Computed values

Compound	Space group	Case	Functional	Remark	Result	lab value
Fe5Ni7	C2/m	(312) surface	r2SCAN meta-GGA	-	γ_surf 2.18 J/m²	-
Ag4CdGe2S7	Cc	(11-1) surface	r2SCAN meta-GGA	-	γ_surf 0.29 J/m²	-
titanium indium nitride Ti2In2N	R-3m, #166	-	PBEsol+DMFT at 600 K with a fixed double counting, paramagnetic	-	band gap of the paramagnetic state from DMFT 0.0 eV; effective mass enhancement from dynamical mean-field theory 1.18; electronic specific heat coefficient γ per formula unit from dynamical mean-field theory 8.3 mJ/(mol K²); largest single-axis instantaneous local moment from dynamical mean-field theory 1.57 μB; largest long-time local moment (z component, paramagnetic DMFT) 0.13 μB	-
CaCoIn5 intermetallic	P4/mmm, #123	-	r2SCAN meta-GGA	-	shear modulus 35 GPa; Young's modulus 86 GPa	-
aluminium oxide (Al2O3)	Pbcn, #60	-	r2SCAN meta-GGA	-	bulk modulus B 256 GPa	Al2O3 (phase not stated): bulk modulus 252.1 GPa (adiabatic, ultrasonic)
yttrium aluminum selenide YAlSe3	Pm, #6	-	r2SCAN+rVV10	-	atomic volume 27.7 Å^3/atom	-
lanthanum silver nickel oxide LaAg3Ni4O12	Im-3, #204	-	r2SCAN meta-GGA	-	atomic volume 10.2 Å^3/atom	-
hafnium nickel phosphide Hf2NiP	P2_1/m, #11	-	the RPA on formation and cohesion (on r2SCAN's orbitals)	-	ACFDT-RPA formation energy -0.95 eV atom⁻¹; cohesive energy in the random-phase approximation 6.02 eV atom⁻¹	-
B2 ScRu	-	-	revTPSS	-	net magnetization 0.00 μ_B/atom	-
Ruddlesden-Popper Sr3Mn2O7	-	double counting: following, bands: pbesol, kelvin: 600	PBEsol+DMFT at 600 K, paramagnetic	-	band gap of the paramagnetic state from DMFT 1.1 eV; largest long-time local moment (z component, paramagnetic DMFT) 2.93 μB; largest single-axis instantaneous local moment from dynamical mean-field theory 3.14 μB	-
barium phosphide Ba3P4	Fdd2, #43	-	r2SCAN meta-GGA	-	theoretical band-gap energy 0.69 eV	-
lutetium aluminum oxide Lu3AlO6	R-3, #148	-	GGA-PBEsol	-	bulk modulus B 172 GPa	-
ScAl2CON	R3m	-	HSE06 hybrid DFT	-	HSE06 bulk modulus 194.9 GPa; elastic shear modulus μ at the HSE06 level 134 GPa; E (HSE06) 327 GPa	-
zinc-blende CdTe	F-43m	-	r2SCAN+rVV10	-	shear modulus 13.6 GPa; Young's modulus 36.9 GPa	shear modulus 14 GPa (polycrystal, 298 K), Young's modulus 36.52 GPa (cubic)
lanthanum vanadium germanide LaVGe3	P6_3/mmc, #194	(11-20) surface	GGA-PBEsol	-	WF 4.32 eV	-
hafnium vanadium oxide HfVO4	P2/c, #13	-	r2SCAN meta-GGA	-	formation enthalpy -3.19 eV atom⁻¹	-
V6NiGa intermetallic	Pm-3, #200	-	r2SCAN meta-GGA	-	highest magnetic moment on any atom 0.32 μB; net magnetization 0.32 T; Fermi-level spin polarization magnitude 40 %; ferromagnetic stabilization energy relative to the lowest competing magnetic order 6 meV per magnetic atom	-
titanium nickel antimonide TiNiSb	F-43m, #216	-	r2SCAN meta-GGA	-	crystal density 7.32 g cm⁻³; decomposition energy ΔE_d (compound minus competing phases) 52 meV/atom; crystal binding energy relative to isolated atoms 4.52 eV atom⁻¹; total density of states (TDOS) at E_F 0.73 per eV per atom	-
MoBe3 intermetallic	R-3m, #166	(10-17) surface	r2SCAN meta-GGA	-	γ_surf 3.14 J/m²	-
LiLa4CuO8	Cmmm	-	r2SCAN meta-GGA	-	crystal density 6.85 g cm⁻³; decomposition energy ΔE_d (compound minus competing phases) -27 meV/atom; crystal binding energy relative to isolated atoms 6.16 eV atom⁻¹	-
D019 Mn3Ga	P63/mmc	-	r2SCAN+DMFT at 600 K with a fixed double counting, paramagnetic	-	band gap of the paramagnetic state from DMFT 0.0 eV; largest single-axis instantaneous local moment from dynamical mean-field theory 3.35 μB; long-time μ_loc (DMFT) 3.04 μB	Mn3Ga (tetragonal DO22, I4/mmm): band gap 0 eV (a metal, no gap)
scheelite-type terbium chromate(V)	-	-	r2SCAN+U	4f moments left out; the magnetic order is undecided	highest magnetic moment on any atom 0.80 μB; net magnetization 0.00 T; ferromagnetic stabilization energy relative to the lowest competing magnetic order 0.0 meV per magnetic atom	ordered moment 8.97 μB (for Tb, at 2 K, by neutron diffraction, on a powder)
strontium copper oxide Sr2Cu2O5	Pna2_1, #33	(010) surface	r2SCAN+U+rVV10	-	γ_surf 0.93 J/m²	-
barium calcium bismuth fluoride BaCaBiF7	P2_1/c, #14	(12-1) surface	r2SCAN+rVV10	-	γ_surf 0.49 J/m²	-
NaBaP3O9	P-1, #2	-	r2SCAN+rVV10	-	atomic volume 13.7 Å^3/atom	NaBaP3O9 (P212121): volume 14.02 Å³/atom (diffraction)
LaMoO4	C2/c	-	r2SCAN+U	-	theoretical band-gap energy 1.12 eV	-
manganese scandium oxide MnSc2O4	Fd-3m, #227	-	r2SCAN meta-GGA	-	formation enthalpy -3.29 eV atom⁻¹	-
ordered CdGeAs1.5P0.5(001) slab	C2, #5	-	r2SCAN meta-GGA	-	γ_surf 0.68 J/m²	-
La3RuIn intermetallic	Pm-3m, #221	-	r2SCAN meta-GGA	-	crystal density 6.46 g cm⁻³; decomposition energy ΔE_d (compound minus competing phases) 81 meV/atom; crystal binding energy relative to isolated atoms 4.52 eV atom⁻¹; total density of states (TDOS) at E_F 0.88 per eV per atom	-
potassium cobalt bromide K3CoBr5	Pnma, #62	-	r2SCAN+U+rVV10	-	net magnetization 0.00 μ_B/atom	-
C4S2F12	P2_1/c, #14	-	r2SCAN+D4	-	lattice energy 77.9 kJ/mol	-
BaGe2O5	Cmce	-	r2SCAN+rVV10	-	formation enthalpy -2.32 eV atom⁻¹	-